Calculated properties

Calculations on Be₂AsP₇ (space group P1, triclinic) with PBEsol yield a volume of 17.1 Å³/atom.
Calculations on CdZn3Se2Te2 (space group Pm) (-3.6% biaxial strain in the (010) plane) with SOGGA yield a volume of 25.2 Å³/atom.
Calculations on GaAlB₂N₄ (space group Pm, monoclinic) ((010) biaxial strain, ε = -1.5%) with HSE06 yield a volume of 8.0 Å³/atom.
With PBEsol, we obtain for SrSnV2O8 (space group P-3m1) (-4.5% biaxial strain in the (11-20) plane) a volume of 14.5 Å³/atom.
With r2SCAN, we obtain for GeO₂ (germanium oxide) (space group Ima2, orthorhombic) a volume of 19.2 Å³/atom. As measured, GeO2 (P42/mnm) has a volume of 9.21 Å³/atom (diffraction).
Calculations on SrPdAuSi2 (space group I-4m2) (+2.4% uniaxial strain along [110]) with r2SCAN+SOC yield a volume of 19.2 Å³/atom.
Calculations on Nb₂W intermetallic (space group C2/m, monoclinic) with HSE06 yield a volume of 17.1 Å³/atom.
Calculations on Ca₂LaNi intermetallic (space group P4mm, tetragonal) with LDA yield a volume of 27.9 Å³/atom.